Calculations on Ga4As3P (space group P-43m) (on the lattice of In4As3P) with PET-OMat-S+D3(BJ) (machine-learned potential) (remark: without LO-TO splitting) yield a maximum zone-center phonon frequency (no LO-TO splitting) of 245 cm^-1.
With rVV10, we obtain for SnF2Br2 (space group No. 65) (+1.2% (010) biaxial strain) (remark: without LO-TO splitting) a maximum zone-center phonon frequency (no LO-TO splitting) of 353 cm^-1.
With DFT (r2SCAN), we obtain for CuPt-ordered GaInSb2 (+0.75% (0001) biaxial strain) (remark: without LO-TO splitting) a maximum zone-center phonon frequency (no LO-TO splitting) of 205 cm^-1.
With PET-OMat-S+D3(BJ) (machine-learned potential), we obtain for ScSrGeH (space group No. 187) (remark: without LO-TO splitting) a maximum zone-center phonon frequency (no LO-TO splitting) of 822 cm^-1.
Calculations on PbGe2SiO8 (space group Pmmm) with DFT (r2SCAN) (remark: without LO-TO splitting) yield a maximum zone-center phonon frequency (no LO-TO splitting) of 895 cm^-1.
Calculations on InB5As2Sb4 (space group No. 156) with PET-MAD-S 1.6 (machine-learned potential) (remark: without LO-TO splitting) yield a maximum zone-center phonon frequency (no LO-TO splitting) of 639 cm^-1.
With PET-MAD-S 1.6 (machine-learned potential), we obtain for In3GaPSb3 (space group Pmm2) (remark: without LO-TO splitting) a maximum zone-center phonon frequency (no LO-TO splitting) of 288 cm^-1.
Calculations on rutile SnO2 (space group P42/mnm) with MACE-MPA-0 (machine-learned potential) (remark: without LO-TO splitting) yield a maximum zone-center phonon frequency (no LO-TO splitting) of 706 cm^-1. Measurements on it find a highest zone-centre phonon of 782 cm⁻¹ (rutile, single crystal, B2g).
With DFT (PBE), we obtain for Ga5AlN6 (space group P31m) (+1.5% biaxial strain in the (0001) plane, other dimensions held) (remark: without LO-TO splitting) a maximum zone-center phonon frequency (no LO-TO splitting) of 650 cm^-1.
Calculations on NbZrCN (space group No. 123) (+1.2% (001) biaxial strain) with PET-OMat-S (machine-learned potential) (remark: without LO-TO splitting) yield a maximum zone-center phonon frequency (no LO-TO splitting) of 568 cm^-1.
Calculations on a 2D sheet of Bi2SeTe2 with PET-OMat-S (machine-learned potential) (remark: without LO-TO splitting) yield a maximum zone-center phonon frequency (no LO-TO splitting) of 152 cm^-1.
With PET-OMAD-S (machine-learned potential), we obtain for SnZnPt2 (space group No. 216) (under 8 GPa) (remark: without LO-TO splitting) a maximum zone-center phonon frequency (no LO-TO splitting) of 181 cm^-1.
With RPBE, we obtain for rock-salt NbN (remark: without LO-TO splitting) a maximum zone-center phonon frequency (no LO-TO splitting) of 355 cm^-1.
Calculations on Ge4SSe2Te (space group No. 6) (+2.25% (001) biaxial strain) with rVV10 (remark: without LO-TO splitting) yield a maximum zone-center phonon frequency (no LO-TO splitting) of 276 cm^-1.
With DFT (PBEsol), we obtain for PtSn3S7Se (space group No. 160) (remark: without LO-TO splitting) a maximum zone-center phonon frequency (no LO-TO splitting) of 335 cm^-1.
Calculations on NiK2F6 (space group No. 225) (lattice parameters set to Rb2NiF6 values) with DFT (PBE) (remark: without LO-TO splitting) yield a maximum zone-center phonon frequency (no LO-TO splitting) of 597 cm^-1.
Calculations on InBP2 (space group No. 115) (+2% (001) biaxial strain) with DFT (PBE) (remark: without LO-TO splitting) yield a maximum zone-center phonon frequency (no LO-TO splitting) of 616 cm^-1.
Calculations on rock-salt ZrN (space group No. 225) with RPBE (remark: without LO-TO splitting) yield a maximum zone-center phonon frequency (no LO-TO splitting) of 464 cm^-1.
Calculations on CoNiSi4 (space group P4/mmm) (+1% uniaxial strain along [001]) with PET-OMat-S (machine-learned potential) (remark: without LO-TO splitting) yield a maximum zone-center phonon frequency (no LO-TO splitting) of 379 cm^-1.
With optB88-vdW, we obtain for chalcopyrite-type SnZnSb2 (under 2 GPa) (remark: without LO-TO splitting) a maximum zone-center phonon frequency (no LO-TO splitting) of 215 cm^-1.
With DFT (PBE), we obtain for Be3PbO4 (space group No. 190) (remark: without LO-TO splitting) a maximum zone-center phonon frequency (no LO-TO splitting) of 956 cm^-1.
With SevenNet-0 (machine-learned potential), we obtain for InScS3 (space group P63/mmc) (remark: without LO-TO splitting) a maximum zone-center phonon frequency (no LO-TO splitting) of 335 cm^-1.
Calculations on rock-salt CsBr (-4.5% (001) biaxial strain) with PBE+D4 (remark: without LO-TO splitting) yield a maximum zone-center phonon frequency (no LO-TO splitting) of 99 cm^-1. As measured, unstrained CsBr (Pm-3m) has a highest zone-centre phonon of 76.39 cm⁻¹ (measured phonon dispersion).
Calculations on SiO2 (space group No. 141) with DFT (PBEsol) (remark: without LO-TO splitting) yield a maximum zone-center phonon frequency (no LO-TO splitting) of 923 cm^-1. Experimentally, SiO2 (rutile (stishovite), P42/mnm) has a highest zone-centre phonon of 967 cm⁻¹ (Raman scattering).